{"compound": "CsCl-type CoFe", "method": "OFR2", "magnetic moment per atom [μ_B/atom]": 2.28, "lab value": "saturation moment per atom 2.35 μB (CuZn type, 0 K, ordered state)"}
{"compound": "powellite (calcium molybdate)", "method": "HSE06", "calculated energy gap [eV]": 5.05, "lab value": "band gap 3.87 eV (powder, optical band gap)"}
{"compound": "CoNi3Se2S2", "space_group": "P-42m", "system": "2 + 2 superlattice", "method": "PET-OMat-S (machine-learned potential)", "modulus of rigidity (Hill average) [GPa]": 14.07, "Hill-averaged Young's modulus [GPa]": 37.58, "Poisson's ratio (Voigt–Reuss–Hill average)": 0.336, "longitudinal sound velocity vl (polycrystalline) [km/s]": 3.273, "transverse acoustic velocity vT in polycrystalline form [km/s]": 1.628, "Debye temperature from elastic constants [K]": 208.0}
{"compound": "YLuBiO₂", "space_group": "Cmme", "system": "2 + 2 superlattice", "method": "PBEsol", "refractive index at 193 nm": 1.416, "extinction coefficient at 193 nm": 1.524}
{"compound": "SrCaAg2AsP", "space_group": "P-3m1", "system": "2 + 2 superlattice", "method": "PBEsol", "C44 [GPa]": 31.95, "Poisson's ratio (Voigt–Reuss–Hill average)": 0.258, "longitudinal sound velocity vl (polycrystalline) [km/s]": 4.425, "transverse acoustic velocity vT in polycrystalline form [km/s]": 2.526, "Debye temperature from elastic constants [K]": 297.6}
{"compound": "MnOF₂", "space_group": "P4/mmm", "method": "PBEsol", "magnetic moment per atom [μ_B/atom]": 0.74}
{"compound": "Y₂Si₃Ge₃", "space_group": "Amm2", "system": "1 + 1 superlattice", "method": "r²SCAN+SOC", "average volume per atom [Å^3/atom]": 19.9}
{"compound": "TaFe₂Ni₂Zn", "space_group": "Imm2", "system": "1 + 1 superlattice", "method": "LDA", "magnetic moment per atom [μ_B/atom]": 0.00}